DFT results

Crystal	Symmetry	System	Functional	Remark	Result	measured
Fe2Co	P-3m1	-3% biaxial strain in the (0001) plane	GGA-PBEsol	-	magnetic moment per atom 2.2 μB/atom	-
BiRhCl6 (bismuth rhodium chloride)	C2, no. 5	-	rMGGAC	-	calculated minimum direct band gap 2.118 eV	-
MgZn2O3	I-4m2	+1% biaxial strain in the (001) plane	rigid-ion Morse (force field)	-	energy difference ΔE with respect to the unstrained lattice 0.498 meV/atom; average in-plane normal stress (+ tensile, − compressive) 0.655 GPa	-
La2NiTe (lanthanum nickel telluride)	R-3m, no. 166	cell parameters taken from La2PtTe	r²SCAN+rVV10	-	DOS near E_F (about ±0.2 eV) 0.596 states/eV per atom; mean Fermi velocity ⟨v_F⟩ 2.672 10⁵ m/s	-
2H-SnS2	P-3m1, no. 164	+0.8% uniaxial deformation along [11-20]	r²SCAN+D3(BJ)	-	volume per atom 23 A^3/atom	-
rocksalt CaO	-	ε_biax = +1.6% in the (111) plane	DD-RSH-CAM	-	calculated E_gap 7.1 eV	unstrained CaO (NaCl type, Fm-3m): band gap = 7.0 eV (approximate value)
LiGaS2	P-4m2	-	GGA-PBEsol	-	formation energy from the elements -1.0 eV/atom	-
Hg3ZnSe2Te2	R3m	-	PET-OMat-S (machine-learned potential)	-	softest optical mode frequency at q = 0 (negative if unstable) 18.76 cm-1	-
RbBrF2	R-3m, no. 166	ε_biax = -2.25% in the (0001) plane, all other strains zero	vdW-DF3-opt1	without LO-TO splitting	highest optical phonon frequency at Γ 461 cm-1	-
GaAlN2	P-4m2	at 5 GPa	r²SCAN	-	volumetric change -2.323 %	-
CaAg2Se4 (calcium silver selenide)	I41/a, no. 88	-	GGA-PBEsol	without LO-TO splitting	highest optical phonon frequency at Γ 248 cm-1	-
Ba3PdO4 (barium palladium oxide)	I4/mmm, no. 139	-	HSE	-	volume per atom 18 A^3/atom	-
MgPbBeSnTe4	P2/m	-	GGA-PBEsol	-	bulk modulus K 51 GPa	-
AlSiTe3	C2/m, no. 12	ε_biax = +1.5% in the (001) plane, all other strains zero	evGW@r²SCAN	-	calculated E_gap 1.9 eV	-
NaCaP (sodium calcium phosphide)	P-62m, no. 189	-	PET-MAD-S 1.6+D3(BJ) (machine-learned potential)	-	bulk modulus K 49 GPa	-
ordered In0.875Al0.125	Fm-3m, no. 225	-	LAK	-	volume per atom 27 A^3/atom	-
Sc2ZnGeO6	R3	-	LDA	-	calculated E_gap 3.6 eV	-
In4HgSeTe2	P2/m, no. 10	-	HSE	-	softest optical mode frequency at q = 0 (negative if unstable) 24.78 cm-1	-
intermetallic ScTaAg8	P4/m, no. 83	-	MACE-MPA-0 (machine-learned potential)	-	Hill-averaged shear modulus G_H 34.74 GPa; Young's modulus (Voigt–Reuss–Hill average) 93.51 GPa; elastic tensor component C11 138.8 GPa; elastic tensor component C12 82.31 GPa; elastic tensor component C13 86.99 GPa; elastic tensor component C33 122.5 GPa	-
AgHg2BSe4	I-4, no. 82	-	MACE-MPA-0 (machine-learned potential)	-	elastic tensor component C44 18.05 GPa; Poisson's ratio (Voigt–Reuss–Hill average) 0.384; polycrystalline longitudinal sound velocity 3.144 km s⁻¹; transverse sound velocity v_t of the polycrystalline aggregate 1.364 km s⁻¹; elastic-constant Debye temperature T_D 156.7 K	-
HfV3C2N2	Pmmm	-	r²SCAN	-	formation energy from the elements -1.0 eV/atom	-
GaAlNP	Pmn21, no. 31	-	PBEsol+D4	-	calculated E_gap 0.0 eV	-
intermetallic Mg4Pt3AuGa2	C2, no. 5	-	r²SCAN+rVV10	-	DOS near E_F (about ±0.4 eV) 0.299 states/eV per atom	-
MgTiO3 (magnesium titanium oxide)	Cmc21, no. 36	-	r²SCAN	-	formation energy from the elements -3.2 eV/atom	MgTiO3 (R-3): formation enthalpy = -1572 kJ/mol (powder, 298 K, quoted from thermochemical tables)
TiAuB	P-3m1	-	RPA@r²SCAN	-	formation energy from the elements -0.6 eV/atom	-
intermetallic ScIr2In	Fm-3m, no. 225	-	TM	-	volume per atom 16 A^3/atom	-
Nb2TiSnS8 (niobium titanium tin sulfide)	P-1, no. 2	-	HSE06+D3(BJ)	doubtful: the cell and its end members may not have kept one structure	enthalpy of mixing ΔH_mix from the C2/m end members NbSnS4 and NbTiS4 43.65 meV/atom	-
ordered PtS0.6SeTe0.4	P3m1, no. 156	-	LDA	doubtful: it includes the strain energy of another functional's geometry	formation energy from the elements -0.4 eV/atom	-
ZnTe (zinc telluride)	C2/m, no. 12	-	r²SCAN+D3(BJ)	-	lattice parameter a 7.403 Å; lattice constant b 4.274 Å; unit-cell edge length c 7.463 Å; calculated density 5.751 g/cm^3; mean nearest-neighbour distance 2.641 Å; Te–neighbour distance averaged over the 4 closest atoms 2.676 Å	ZnTe (sphalerite, F-43m): density = 5.668 g/cm³
La2TiNbGe2 (lanthanum titanium niobium germanide)	P-4m2, no. 115	ε_biax = +2% in the (001) plane	MACE-MPA-0 (machine-learned potential)	-	softest optical mode frequency at q = 0 (negative if unstable) 61.16 cm-1	-
BeCN2	I-4m2, no. 119	+1% uniaxial deformation along [001]	MN15-L	-	calculated minimum direct band gap 4.480 eV	-
In4AsBi3	P-43m, no. 215	cell parameters taken from Ga4AsBi3	GGA-PBEsol	without LO-TO splitting	highest optical phonon frequency at Γ 247 cm-1	-